Within GGA-PBEsol, LuScSi2O7 in C2/m, No. 12 (C2 configuration, 67% heteroatomic pairs) is found to have a hole mass (harmonic mean over directions) of 3.226 m_e.
h-BN (uniaxial [1-100] strain of +0.8%) was studied in rev-vdW-DF2 (remark: doubtful), where its hole mass (harmonic mean over directions) equals 0.967 m_e.
Within GGA-PBE, TaNbO5 in Pm, No. 6 (uniaxial [001] strain of -1.5%) (remark: doubtful) is found to have a hole mass (harmonic mean over directions) of 2.067 m_e.
Within GGA-PBEsol, BaMgTe2O7 in Ama2, No. 40 (uniaxially strained by +3% along [100], zero transverse strain) (remark: doubtful) is found to have a hole mass (harmonic mean over directions) of 2.034 m_e.
Within AM05, K4AlTaCl12 in R-3m is found to have a hole mass (harmonic mean over directions) of 2.105 m_e.
Within GGA-PBE, InCu7O4 in C2/m, No. 12 is found to have a hole mass (harmonic mean over directions) of 1.453 m_e.
Within PBE+D3, In4Se3S in P3m1 is found to have a hole mass (harmonic mean over directions) of 0.143 m_e.
Within r²SCAN, Rb2AgInCl6 double perovskite in Fm-3m (remark: doubtful) is found to have a hole mass (harmonic mean over directions) of 0.685 m_e.
α-Al2O3 was studied in optB88-vdW, where its hole mass (harmonic mean over directions) equals 0.956 m_e.
MgZn5O6 in P3m1, No. 156 was studied in GGA-PBE, where its hole mass (harmonic mean over directions) equals 0.591 m_e.
La2ZnSiO6 in P4/mmm, No. 123 was studied in GGA-PBEsol (remark: doubtful), where its hole mass (harmonic mean over directions) equals 0.657 m_e.
Within r2SCAN+D3(BJ), MgSn2ZnO4 in P4/nmm is found to have a hole mass (harmonic mean over directions) of 0.677 m_e.
gallite (CuGaS2) was studied in GGA-PBE, where its hole mass (harmonic mean over directions) equals 0.302 m_e. As measured, it has a hole mass of 0.69 m_e (single crystal, Hall-effect analysis).
RbInS2 in I-42d, No. 122 was studied in LDA, where its hole mass (harmonic mean over directions) equals 0.659 m_e.
rhombohedral double perovskite Ba2BiTaO6 (uniaxial [0001] strain of +1%) was studied in GGA-PBEsol (remark: doubtful), where its hole mass (harmonic mean over directions) equals 0.400 m_e.
Within GGA-PBE, ordered Sc0.75In0.25N in C2/m, No. 12 (+1.6% biaxial strain in (100), no Poisson relaxation) is found to have a hole mass (harmonic mean over directions) of 0.573 m_e, an energy relative to the unstrained cell of 8.405 meV/atom and a mean in-plane stress, positive in tension of 7.105 GPa.
CoSbS in P213, No. 198 ((001) plane strained biaxially by -2.4%) was studied in PW91 (remark: doubtful), where its hole mass (harmonic mean over directions) equals 0.515 m_e.
Mg2ZrTiO6 in Fm-3m, No. 225 was studied in AM05 (remark: doubtful), where its hole mass (harmonic mean over directions) equals 1.494 m_e.
Al6P2As3Sb in Cm, No. 8 was studied in r²SCAN, where its hole mass (harmonic mean over directions) equals 0.330 m_e.
TiSiC2 in R3m was studied in optB88-vdW, where its hole mass (harmonic mean over directions) equals 1.415 m_e.
Bi5Sb3Te12 in Pm was studied in GGA-PBE (remark: doubtful), where its hole mass (harmonic mean over directions) equals 0.264 m_e.
TiSiO4 in Cmmm was studied in LDA, where its hole mass (harmonic mean over directions) equals 1.727 m_e, its shear modulus (Hill average) equals 154.7 GPa, its Young's modulus (Hill average) equals 390.9 GPa, its Poisson's ratio (Hill average) equals 0.264 and its longitudinal speed of sound in a polycrystal equals 10.54 km/s.
LaLuTa2O8 in C2 (-2.4% biaxial strain in the (100) plane) was studied in GGA-PBE, where its hole mass (harmonic mean over directions) equals 2.443 m_e.
Within GGA-PBE, ScCdInO4 in R3m, No. 160 (remark: doubtful) is found to have a hole mass (harmonic mean over directions) of 2.045 m_e.
Within GGA-PBE, Pb2ZrSnO6 in P4mm, No. 99 (remark: doubtful) is found to have a hole mass (harmonic mean over directions) of 1.308 m_e.
Within revPBE, Tl6SiGeF14 in Cmmm, No. 65 (under 3 GPa) is found to have a hole mass (harmonic mean over directions) of 1.129 m_e.
double perovskite MgLa2TiO6 was studied in GGA-PBEsol (remark: doubtful), where its hole mass (harmonic mean over directions) equals 1.143 m_e.
In3GaP4 in Cm (+0.5% biaxial strain in the (100) plane) was studied in GGA-PBE, where its hole mass (harmonic mean over directions) equals 0.134 m_e, its energy relative to the unstrained cell equals 0.503 meV/atom and its mean in-plane stress, positive in tension equals 0.680 GPa.
PbGaAlTe4 in I222, No. 23 was studied in LDA (remark: doubtful), where its hole mass (harmonic mean over directions) equals 0.433 m_e.
Within GGA-PBE, LaScO3 in I4/mcm, No. 140 is found to have a hole mass (harmonic mean over directions) of 0.804 m_e.
Within LDA, Ta3VO10 in Pm, No. 6 is found to have a hole mass (harmonic mean over directions) of 2.340 m_e.
Within GLLB-SC, LiNbO3-type LiTaO3 ((0001) plane strained biaxially by -1.2%) (remark: doubtful) is found to have a hole mass (harmonic mean over directions) of 2.053 m_e.